CsCl-type RuTa was studied in DFT-LDA, where its density of states N(E) averaged over approximately E_F ± 0.2 eV equals 1.565 states/eV per atom and its mean Fermi speed equals 3.336 10⁵ m/s. SnReSe4 (P2/m) was studied in rev-vdW-DF2, where its cell volume per atom equals 23 Å^3/atom. Within GGA-PBEsol, breithauptite (nickel antimonide) (#194) is found to have a frequency of the lowest Γ-point optical mode (negative values denote imaginary frequencies) of 133.7 cm-1. Mg2CrMoO8 (Amm2) (-0.75% uniaxial strain along [100]) was studied in HSE (remark: doubtful: the run may have ended in a false, metastable or unconverged electronic or spin state), where its calculated E_g (direct) equals 3.897 eV. spinel nickel germanate was studied in GGA-PBEsol, where its conduction-band effective mass equals 0.73 m₀. Within GFN1-xTB (tight binding), C2Si3 (#44) (under 20 GPa pressure) is found to have a cell volume per atom of 11 Å^3/atom. Within SevenNet-l3i5 (machine-learned potential), SrZn2Ge2 (I4/mmm) is found to have a formation energy per atom of -0.4 eV atom⁻¹. 27R-silicon carbide (#160) ([0001] axis strained uniaxially by +4.5%) was studied in MEAM (force field), where its energy relative to the unstrained structure equals 30.75 meV atom⁻¹ and its uniaxial stress (+ tensile, − compressive) equals 19.76 GPa. Within GGA-PBE, CsScSeTe (#69) is found to have a formation energy per atom of -1.3 eV atom⁻¹. Ta2WMo3 (Amm2) was studied in EAM (force field), where its cell volume per atom equals 16 Å^3/atom. spinel O4V3 (+1.2% (001) biaxial strain) was studied in MS2 (remark: doubtful: the cell isn't fully relaxed), where its density of states N(E) averaged over approximately E_F ± 0.4 eV equals 0.329 states/eV per atom, its spin polarisation near the Fermi level equals 97.63 %, its largest atomic spin magnetic moment equals 2.220 Bohr magnetons, its energy relative to the unstrained structure equals -11.50 meV atom⁻¹ and its average in-plane stress (tensile positive) equals -0.470 GPa. Within GGA-PBEsol, NbSi2Ta (#166) (under 8 GPa pressure) is found to have a cell volume per atom of 16 Å^3/atom. Within GGA-PBEsol, BiO6RuSc2 (#146) is found to have a density of 6.662 g/cc, an average nearest-neighbour interatomic distance of 2.063 Å, an a of 5.424 Å, a c of 14.56 Å and a mean bond length between the Ru site and its 6 nearest neighbours of 2.070 Å. Within DFT-LDA, Ge7Se6Te (#12) is found to have an arithmetic mean of the Voigt and Reuss shear moduli of 51.83 GPa, an E_Hill of 123.9 GPa, a polycrystalline Poisson's ratio ν (Hill average) of 0.195, an aggregate compressional wave velocity V_P of 4.742 km s⁻¹, a polycrystalline transverse sound velocity of 2.919 km s⁻¹ and a Debye temperature from elastic wave velocities of 344.1 K. Ag2AlCu (#156) ([11-20] axis strained uniaxially by +0.8%) was studied in PET-MAD-S 1.6 (machine-learned potential), where its cell volume per atom equals 15 Å^3/atom. Within PET-OMat-S (machine-learned potential), IrNi2Cu2Al5 (Cm) (-1% biaxial strain in the (001) plane) is found to have a cell volume per atom of 14 Å^3/atom. Sr2SnTiO6 (Fm-3m) (+1.2% uniaxial strain along [110]) was studied in GGA-PBEsol, where its calculated E_g (direct) equals 3.140 eV. Within GGA-PBEsol, NiAs-type aluminum arsenide is found to have a density of states N(E) averaged over approximately E_F ± 0.2 eV of 0.204 states/eV per atom and a mean Fermi speed of 6.475 10⁵ m/s. AgInSe2 (silver indium diselenide) (#166) was studied in PET-MAD-S 1.6 (machine-learned potential), where its ΔE relative to I-42d equals 59.16 meV atom⁻¹. Within GGA-PBE, GaIn5P6 (#156) is found to have a directional harmonic mean hole mass ⟨1/m_h*⟩⁻¹ of 0.123 m₀. Within HSEsol, BiSbTe3 (P2/m) (+1% uniaxial strain along [010]) is found to have a calculated E_g (direct) of 0.390 eV. AlAs3Ga2 (#156) was studied in PET-MAD-S 1.6 (machine-learned potential), where its arithmetic mean of the Voigt and Reuss shear moduli equals 40.16 GPa, its E_Hill equals 99.96 GPa, its elastic constant C11 equals 126.6 GPa, its elastic constant C12 equals 38.50 GPa, its elastic constant C13 equals 30.54 GPa and its elastic constant C33 equals 134.8 GPa. Experiment gives InN (F-43m) a highest zone-centre phonon of 457 cm⁻¹ (film, Raman scattering). Within r²SCAN+D4, InN (F-43m) (remark: without LO-TO splitting) is found to have an ω_max(Γ) of 462 cm-1. Within r²SCAN+rVV10, GaInSe2 (#186) is found to have a frequency of the lowest Γ-point optical mode (negative values denote imaginary frequencies) of 17.67 cm-1.